- Zn2K2AsSb in P-6m2: GAM minimum optical phonon frequency ω_min at the Γ point (imaginary modes negative) 31.48 cm^-1
- TaNb6Au in Pm-3: r2SCAN density 10.74 g/cm^3, average nearest-neighbor distance 2.681 angstrom, cell length a 5.249 angstrom, average Au-site bond length (12 nearest neighbors) 2.941 angstrom
- KIrTe2 in P-3m1: MS2 E_f -0.58 eV per atom
- HfSnF6 in Fm-3m: TASK CBM effective mass 1.09 m_e
- Ca2SrNP in P4/mmm: GAM E_f -0.43 eV per atom
- Ru2WNbTa2 in Cmmm, -3% [001] uniaxial strain: PET-OMAD-S (machine-learned potential) (remark: without LO-TO splitting) highest-frequency Γ mode without LO–TO splitting 233 cm^-1
- CdZnMg3 in Imm2: PET-OMat-S (machine-learned potential) incompressibility 42 GPa
- Ag2CaGe2 in I4/mmm: PBEsol resistivity ρ at 300 K 10.8 micro-ohm cm
- CuIrCoBa in Cm: SevenNet-l3i5 (machine-learned potential) highest Γ-point phonon frequency of the simulation cell 258.6 cm^-1, excess enthalpy over a mechanical mixture of R3m BaIr2Cu and R3m BaCo2Cu 10.74 meV atom⁻¹
- AlGa3P3Sb in R3m: r2SCAN+D3(BJ) (remark: doubtful: the gap is so narrow that the bands may be inverted) hole conductivity effective mass (directional harmonic mean) 0.196 m_e
- HgCd2MgS2Se2 in Pm: HSE06 E_f -0.82 eV per atom
- PbZr2HfO8 in I-42m: AM05 CBM effective mass 0.75 m_e
- GaAlSc6N2 in Fm-3m: HSE06 (remark: without LO-TO splitting) highest-frequency Γ mode without LO–TO splitting 521 cm^-1
- SnO2 in Ibam: r2SCAN atomic volume 17.0 Å³ per atom [measured: SnO2 (P42/mnm): volume = 11.92 Å³/atom (diffraction)]
- InAl2BSb4 in R3m: MACE-MPA-0 (machine-learned potential) minimum optical phonon frequency ω_min at the Γ point (imaginary modes negative) 32.70 cm^-1
- CdMgSTe in R3m: HSE06 calculated energy gap 1.61 eV